Computed values

Crystal  Symmetry  Case  Theory  Remark  Result  expt.
Mg2RhAl3  R-3m, No. 166  external pressure of 20 GPa  PBEsol  -  atomic volume 14.3 Å³ per atom  -
L21-TiNi2Al  -  biaxially strained by +1.6% in the (001) plane  r2SCAN  -  ρ 6.304 g/cm3; average nearest-neighbour interatomic distance 2.544 Å; shortest center-to-vertex distance in the Al coordination polyhedron 2.544 Å; distance from Al to its farthest first-shell neighbor 2.544 Å; lattice strain Δd/d_0 of the (001) planes -1.849 %  unstrained TiNi2Al (DO3, Fm-3m): density 6.38 g/cm³
tellurium-I  -  -  LDA  without LO-TO splitting  top zone-centre optical mode 122 cm-1  highest zone-centre phonon 141.2 cm⁻¹ (powder, Raman)
MoPt5  P4/mmm, No. 123  -  PET-OMat-S (machine-learned potential)  -  atomic volume 15.5 Å³ per atom  -
CrSiO3  Pmma  spins 120° spiral  LDA  doubtful: it relaxed to a cell whose proportions differ from the given one's by over 8%  magnetization M 0.00 Bohr magnetons per atom  -
TaNb2MoC4  Cm, No. 8  -  PBEsol  -  B_0 329 GPa  -
C4H6Cl10Sn4  P-1, No. 2  -  r2SCAN+D3(BJ)  doubtful  harmonic average of the effective mass of holes over crystal directions 4.205 m₀  -
Ba2MgN6C6O6  R-3, No. 148  -  HSE06  -  ΔE_f -1.30 eV per atom  -
Ga2Al5Sb7  R3m, No. 160  -  vdW-DF2  -  conduction-band effective mass 0.04 m₀  -
spinel cadmium aluminum oxide  -  external pressure of 4 GPa  HSE06  -  lattice parameter a 8.329 Å; ρ 5.297 g/cm3; average nearest-neighbour interatomic distance 1.952 Å  -
ErCoC  P4_2/mmc, No. 131  -1.6% uniaxial strain parallel to [100]  PBEsol  -  magnetization M 1.05 Bohr magnetons per atom  -
HfSn2PtS8  P3m1, No. 156  +3.6% biaxial (0001) strain at constant perpendicular cell length  HSE06  -  lowest photon energy hν with α ≥ 10 μm⁻¹ 2.149 eV; spectral reflectance at 589 nm 30.86 %; refractive index at 589 nm 3.448; imaginary part of the refractive index at 589 nm 0.404; refractive index at 193 nm 2.445; imaginary part of the refractive index at 193 nm 1.841  -
Hf2PdS6  P-1, No. 2  -  SevenNet-0+D3(BJ) (machine-learned potential)  doubtful: it relaxed to a cell whose proportions differ from the given one's by over 8%  ΔE_f -1.18 eV per atom  -
Pb2SnZnS4  Pm, No. 6  external pressure of 4 GPa  PBEsol  -  calculated direct gap E_g,dir 1.115 eV  -
SnPtO4  I41md  -  PBEsol  -  ΔE_f -1.17 eV per atom  -
Pb2MgSbBi  Cmc2_1, No. 36  -  mBEEF  doubtful: it includes the strain energy of another functional's geometry  ΔE_f -0.09 eV per atom  -
Sc2N3  P-3m1, No. 164  -  PET-OMat-S (machine-learned potential)  -  softest optical mode frequency at q = 0 (negative if unstable) 71.41 cm-1  -
BaSrPdAg3Ga4  I2_12_12_1, No. 24  +3% uniaxial strain parallel to [001]  PET-MAD-S 1.6 (machine-learned potential)  -  E_strain 2.480 meV atom⁻¹; uniaxial stress (+ tensile, − compressive) 1.135 GPa  -
La3BiSe2  P-3m1, No. 164  external pressure of 1.5 GPa  r2SCAN  -  lattice parameter a 4.425 Å; unit cell dimension c 10.76 Å; ρ 7.135 g/cm3; average nearest-neighbour interatomic distance 3.095 Å; shortest center-to-vertex distance in the Bi coordination polyhedron 3.233 Å; distance from Bi to its farthest first-shell neighbor 3.233 Å  -
Fe2AsI  R3m  at 6 GPa  HSE06  doubtful  maximum local spin moment 3.128 Bohr magnetons  -
ZnZr3C2  P6_3/mmc, No. 194  -  r2SCAN  -  ρ 6.358 g/cm3; average nearest-neighbour interatomic distance 2.410 Å; lattice parameter a 3.335 Å; unit cell dimension c 19.69 Å; average distance from the Zn site to its 12 nearest neighbors 3.172 Å  -
Cr4Fe  I4/m, No. 87  -  MACE-MPA-0 (machine-learned potential)  -  B_0 188 GPa  -
Ag3Te6BrCl2  P1, No. 1  external pressure of 3 GPa  r2SCAN  doubtful: the average over energy may be far from the value at the Fermi level itself, and can even change the other way  electronic DOS in a window of about ±0.4 eV centered on the Fermi energy 0.212 states/eV per atom  -
In2B2PAsSb2  Amm2  -  MS1  -  electronic DOS in a window of about ±0.2 eV centered on the Fermi energy 0.431 states/eV per atom  -
Zr2WTi2C5  R3m  -1% uniaxial strain along [0001]  revTPSS  -  electronic DOS in a window of about ±0.2 eV centered on the Fermi energy 0.267 states/eV per atom  -
Ni2Cu4Al  R3m, No. 160  -  EAM (force field)  -  G_H 38.70 GPa; modulus of elasticity (Hill average) 102.6 GPa; stiffness matrix element C11 170.8 GPa; stiffness matrix element C12 71.89 GPa; stiffness matrix element C13 51.62 GPa; stiffness matrix element C33 191.0 GPa  -
SbO2IF8  P2_1/c, No. 14  external pressure of 6 GPa  HSE06+D3(BJ)  -  softest optical mode frequency at q = 0 (negative if unstable) 62.18 cm-1  -
Mg2Sc2Co  I4/mmm, No. 139  external pressure of 8 GPa  LDA  -  atomic volume 16.8 Å³ per atom  -
Ba2LaTaO6  P2_1/c, No. 14  biaxially strained by -1.2% in the (010) plane  PBEsol  -  atomic volume 15.7 Å³ per atom  -
P2-NaCoO2  P63/mmc  +1.5% shear strain between [1-100] and [0001]  PBEsol  doubtful  harmonic average of the effective mass of holes over crystal directions 4.428 m₀  -
ordered Zr0.75Ti0.25Se2  Imm2, No. 44  -  N12  doubtful: it includes the strain energy of another functional's geometry  energy relative to the Cmmm ordering 1.158 meV atom⁻¹  -
Ti3WCo2Ge3  Amm2  -  r2SCAN  -  ΔE_f -0.50 eV per atom  -